Simulation summary

SOGGA gives a P substitutional on S (site 1 of 3) in hexagonal LuLa3BeS7 (No. 173) (1 of 14 replaced) a largest on-site spin moment of 0.244 Bohr magnetons. r2SCAN gives a neutral H interstitial defect in orthorhombic YB (No. 63) (B-rich case, periodic cell with 36 atoms) a ΔEf of -0.85 eV. BEEF-vdW gives Li2BaGeO4 (I-42m) (remark: doubtful) a directional harmonic mean hole mass ⟨1/mh*⟩⁻¹ of 1.296 m_0. vdW-DF2 predicts that rhombohedral Co2Fe5 (0001) (No. 166) (11.3 Å thick) has a vacuum work function of 4.37 eV. r2SCAN-L gives a Ge substitutional on Si in hexagonal AuTi4SiN2 (No. 187) (1 of 4 replaced) a density of states within about 0.4 eV of the Fermi energy of 0.537 states/eV per atom. PBEsol predicts that an Y substitutional on W in tetragonal W2B (No. 140) (1 of 16 replaced) has an energy of substitution of 1.83 eV. r2SCAN predicts that hexagonal Ag3Pt2Sc3 (No. 189) has a formation energy of -0.76 eV atom⁻¹. HISS gives a Pd substitutional on Rh in tetragonal PtRh2Mg (No. 123) (1 of 16 replaced) a density of states within about 0.4 eV of the Fermi energy of 0.432 states/eV per atom. HISS gives monoclinic Al2Ga2Mn3 (100) (No. 12) (12.1 Å thick) a theoretical E_gap of 0.00 eV. r2SCAN gives a P substitutional on Cu in delafossite GaCuO2 (dopant: P, 25%) a theoretical maximum gap around the Fermi energy of 0.906 eV and a theoretical HOMO-LUMO gap of 0.000 eV. As measured, undoped GaCuO2 (R-3m) has a band gap of 2.55 eV (powder, optical absorption). rev-vdW-DF2 gives a sheet of NbBSe (R-3m) (2 layers) a density of states within about 0.2 eV of the Fermi energy of 0.249 states/eV per atom. r2SCAN predicts that tetragonal InZrSc2 (No. 119) has an a-axis length of 4.359 Å, a lattice parameter c of 9.605 Å, a mass density of 5.386 g/cm³, a ⟨dNN⟩ of 3.082 Å and a closest atom–atom distance of 3.082 Å. r2SCAN gives the neutral Ru vacancy (14-fold site) in orthorhombic CuRu6Ta5 (No. 71) (24-atom host supercell) an avg. 1NN radial relaxation around the defect (+ outward, − inward) of -0.033 Å and a max. displacement of host atoms of 0.101 Å. r2SCAN predicts that a Si substitutional on C (next to 4 Nb and 2 V) in monoclinic VNb4C5 (No. 12) (1 of 15 replaced) has a density of states within about 0.4 eV of the Fermi energy of 0.376 states/eV per atom. PBEsol predicts that tetragonal Ni6CoTi (No. 123) has a density of states within about 0.4 eV of the Fermi energy of 1.135 states/eV per atom, a spin polarization near the Fermi level of -54.47 %, a largest on-site spin moment of 1.816 Bohr magnetons, an E_MCA (positive: easy axis, negative: easy plane) of -0.043 meV/atom, a K_MCA (> 0 for an easy axis) of -0.642 MJ/m³ and a mL (most magnetic element) of 0.128 Bohr magnetons. r2SCAN predicts that monoclinic Zn2Ag2TeO6 (No. 12) has an a-axis length of 5.338 Å, a lattice parameter b of 9.190 Å, a lattice parameter c of 6.298 Å, a mass density of 6.173 g/cm³, a ⟨dNN⟩ of 1.995 Å and a lattice parameter β (conventional cell) of 96.84 degrees. r2SCAN+D4 predicts that the neutral As vacancy in orthorhombic ordered AlP0.75As0.25 (No. 25) (32-atom host supercell) has a net spin magnetization integrated over the cell of 1 Bohr magnetons and a largest on-site spin moment of 0.077 Bohr magnetons. r2SCAN gives a Ta substitutional on Co in L21 AlCo2Ti (1 of 16 replaced) (remark: doubtful) an energy of substitution of 2.64 eV. HSEsol gives hexagonal NiPd4Co3 (No. 187) a density of states within about 0.4 eV of the Fermi energy of 0.412 states/eV per atom, a spin polarization near the Fermi level of -47.21 % and a largest on-site spin moment of 2.353 Bohr magnetons. rVV10 predicts that a sheet of orthorhombic VSe2 (No. 64) (2-layer) has a vacuum work function of 5.45 eV. Experimentally, VSe2 (P-3m1) has a work function of 5 eV (film, 1 layer, 300 K, synchrotron photoemission). HSE06 gives Rb4SbAsSn2H2 (Pm) a mass density of 3.818 g/cm³, a ⟨dNN⟩ of 2.458 Å, an a-axis length of 7.109 Å, a lattice parameter b of 4.319 Å, a lattice parameter c of 11.29 Å and a lattice parameter β (conventional cell) of 102.4 degrees. HSE06 gives rhombohedral SnAu2Sb (11-20) (No. 166) (14.2 Å thick) a vacuum work function of 4.58 eV. PBEsol predicts that the neutral Al vacancy (site 3 of 5) in monoclinic ordered Ga0.375Al0.625P0.125As0.875 (No. 6) (32-atom host supercell) has an avg. 1NN radial relaxation around the defect (+ outward, − inward) of -0.203 Å and a max. displacement of host atoms of 0.317 Å. r2SCAN predicts that a Ta substitutional on Y in tetragonal Pd6YLa (No. 123) (1 of 4 replaced) has a density of states within about 0.4 eV of the Fermi energy of 0.247 states/eV per atom.